First-principles data

DFT-LDA predicts that Cu3AlRh2O6 (C2/m) has a formation energy of -1.32 eV per atom.
RPBE predicts that ZnCSe₃ (R3̄c, No. 167) has a formation energy of 0.26 eV per atom.
rSCAN predicts that InAl2NAs2 (I-4m2) has a formation energy of -0.50 eV per atom.
WC predicts that TaWN2 (Imm2) (remark: doubtful: it includes the strain energy of another functional's geometry) has a formation energy of -0.83 eV per atom.
GGA-PBE gives A15 AlMo₃ (Pm3̄n, No. 223) (remark: doubtful: it includes the strain energy of another functional's geometry) a formation energy of -0.21 eV per atom.
PET-OMAD-S (machine-learned potential) predicts that Nb2AlC MAX phase (P63/mmc) has a formation energy of -0.58 eV per atom.
PET-OMat-S (machine-learned potential) predicts that BeZnS2 (P-4m2) has a formation energy of -0.92 eV per atom.
GGA-PBEsol gives VMoC₂ (R3m, No. 160) a formation energy of 0.29 eV per atom.
GGA-PBEsol gives NbVHfN₃ (I4mm, No. 107) (remark: not the ground state; doubtful) a formation energy of -1.44 eV per atom.
PET-OMat-S (machine-learned potential) gives CaCu5-type YCu5 (P6/mmm) a formation energy of -0.20 eV per atom.
DFT-LDA predicts that Rh₃Li₂NaO₆ (C2/m, No. 12) (remark: doubtful: it includes the strain energy of another functional's geometry) has a formation energy of -1.45 eV per atom.
GGA-PBEsol gives HfTaC2 (P4/mmm) a formation energy of -0.86 eV per atom.
DFT-LDA gives Ti3ZrN4 (P-6m2) (remark: doubtful: it includes the strain energy of another functional's geometry) a formation energy of -2.28 eV per atom.
MACE-MPA-0 (machine-learned potential) gives tetragonal lead(II) titanate (P4mm, No. 99) (remark: doubtful: it relaxed to a cell whose proportions differ from the given one's by over 8%) a formation energy of -2.48 eV per atom. As measured, it has a formation enthalpy of -1191 kJ/mol (single crystal, 298 K, Knudsen effusion mass spectrometry with DSC heat capacities).
DFT-LDA predicts that chalcopyrite copper aluminium ditelluride has a formation energy of -0.30 eV per atom.
DFT-LDA gives CrC₂ (P6₂22, No. 180) (remark: doubtful: it includes the strain energy of another functional's geometry) a formation energy of 1.11 eV per atom.
RPBE predicts that VWCO (R3m) has a formation energy of -0.62 eV per atom.
PBE+D3(BJ) predicts that ZnSiN2 (P3m1) has a formation energy of -0.58 eV per atom.
GGA-PBEsol predicts that NiCl (Fm3̄m, No. 225) has a formation energy of 0.01 eV per atom.
DFT-LDA predicts that TiWMoC2 (R3m) (remark: doubtful: it includes the strain energy of another functional's geometry) has a formation energy of -0.29 eV per atom.
PET-MAD-S 1.6+D3(BJ) (machine-learned potential) predicts that K₂CsP (Fm3̄m, No. 225) has a formation energy of -0.36 eV per atom.
rev-vdW-DF2 gives TaMo3 (Cmmm) a formation energy of -0.08 eV per atom.
GGA-PBEsol predicts that ordered W₀.₈₇₅Mo₀.₁₂₅ (P4̄m2, No. 115) has a formation energy of 0.09 eV per atom.
SevenNet-0 (machine-learned potential) predicts that AlRu₂Nb (P4/mmm, No. 123) has a formation energy of -0.55 eV per atom.